crystal	space group	case	method	remark	calculated bandgap energy [eV]	measured
C	Fmmm	sheet, 3 layers	GGA-PBE	-	0.00	C (graphene, P6/mmm): band gap 0.0 eV (monolayer)
α-lead(II) fluoride(001) surface	-	3.8 Å film	GGA-PBEsol	-	4.36	bulk PbF2 (CaF2 type, Fm-3m): band gap 5.0 eV (approximate)
Cu$_5$Ni$_2$(100) surface	C2/m, no. 12	8.2 Å film	DFT-LDA	-	0.00	-
auric oxide(010) surface	Fdd2, no. 43	12.8 Å film	GGA-PBE	-	0.28	-
trigonal Te	P3121	(0001) surface, 10.0 Å film	HSE	-	0.00	bulk Te (P3121): band gap 0.33 eV (298 K)
Ta	Im-3m	(111) surface, 6.6 Å film	GGA-PBE	-	0.00	bulk Ta (Im-3m): band gap 0 eV (a metal, no gap)
MoW$_2$S$_6$	Cm, no. 8	sheet, 2 layers	PBE+D3(BJ)	-	1.29	-
MgPb4SnSe6	P2/m	-	GGA-PBEsol	doubtful: the gap is so narrow that the bands may be crossed or inverted	0.06	-
TiZr$_3$Hf$_4$S$_{16}$	P$\bar{3}$m1, no. 164	-	B3LYP	-	1.62	-
Na$_{12}$O$_4$BrClI$_2$	I4/mmm, no. 139	-	r²SCAN	-	2.52	-
WTaGe$_2$Si$_2$	-	(100) film, about 8 Å thick (on the ordered crystal's own axes), with C for the outermost Ge	RPBE	-	0.00	-
Sc2AlN3	Immm	(001) surface, 4.6 Å film	GGA-PBE	-	0.00	-
Ga$_2$TeSe	R3m, no. 160	sheet, 3 layers	PBE+D3	-	0.64	GaTe0.5Se0.5 (alloy, monoclinic, C2/m): band gap 1.8 eV (nanostructure, photoluminescence)
AlGaInP$_3$(010) surface	Imm2, no. 44	4.0 Å film	GGA-PBEsol	-	1.66	-
Al$_3$InAs$_4$(010) surface	Cm, no. 8	6.1 Å film	GGA-PBEsol	-	0.30	-
CoPd$_2$Ni	P$\bar{6}$m2, no. 187	-	r²SCAN	-	0.00	-